DFT results

With r2SCAN, we obtain for the RuPt (110) surface (P4/mmm, #123) (7.6 Å slab) a theoretical band gap of 0.00 eV. With r2SCAN, we obtain for the NiAg2Cu4 (100) surface (I4mm, #107) (6.9 Å slab) (remark: doubtful: the cells may differ in a second way, such as a distortion that only some of them made, so their differences needn't come from the stated change) a work function of 4.25 eV. Calculations on a neutral Pd-site vacancy (site 2 of 2) in Pd4GeSe8 (R-3m, #166) (26-atom host supercell, chemical potentials taken from the elemental phases) with PET-OMat-S (machine-learned potential) yield a formation energy of 2.48 eV. With r²SCAN+D3(BJ)-ATM, we obtain for ordered Zr0.75Ti0.25O2 (Cmmm, #65) a volume of 12.2 Å³ per atom. Calculations on the PbSn5Se6 (010) surface (C2/m, #12) (6.3 Å slab) with BEEF-vdW (remark: doubtful: it includes the strain energy of another functional's geometry) yield a surface energy of 0.51 J/m². With HSE06, we obtain for a neutral Nb-site vacancy (site 3 of 3) in TaNb2C3 (C2/m, #12) (36-atom supercell) a density of states within about 0.4 eV of the Fermi level of 0.233 states/eV per atom. Calculations on a (0001)-oriented film of Ir3Rh (approx. thickness 11 Å, Zn instead of the outermost Ir) with PBEsol (remark: doubtful) yield a density of states within about 0.2 eV of the Fermi level of 0.933 states/eV per atom. With SevenNet-0 (machine-learned potential), we obtain for AgMnSe2 (P-3m1, #164) an elastic constant C44 of 10.22 GPa, a Poisson's ratio (Hill average) of 0.392, a longitudinal speed of sound in a polycrystal of 3.573 km/s, a transverse speed of sound in a polycrystal of 1.505 km/s and an elastic Debye temperature of 184.3 K. With BEEF-vdW, we obtain for Mo4Ni3 (P6/mmm, #191) a formation energy of 0.03 eV per atom. With r2SCAN, we obtain for the (11-20) surface of Sr2AsI (R-3m) (9.1 Å film) a theoretical band gap of 1.47 eV. Calculations on AgZnPS4 (I-4, #82) with HSE06 yield a volume of 22.6 Å³ per atom. In experiments on AgZnPS4 (Pna21), the volume is 20.59 Å³/atom (diffraction). With HSE06, we obtain for a (110)-oriented film of ordered Sr1.5Ca0.5Zn (approx. thickness 8 Å, Y instead of the outermost Ca) a density of states within about 0.2 eV of the Fermi level of 0.773 states/eV per atom. Calculations on Cu2I3 (Cc) with r2SCAN yield a lattice constant a of 7.251 Å, a lattice constant b of 12.60 Å and a lattice constant c of 7.189 Å. With r2SCAN, we obtain for V6IrAu (Pm-3, #200) a bulk modulus of 230 GPa. With r2SCAN, we obtain for ZrNbTi6Si8 (P2/m, #10) a lattice constant a of 7.279 Å, a lattice constant b of 4.332 Å and a lattice constant c of 8.452 Å. With PBEsol, we obtain for Sr2Ag4ZnAl3 (P-4m2) a density of states within about 0.4 eV of the Fermi level of 0.540 states/eV per atom.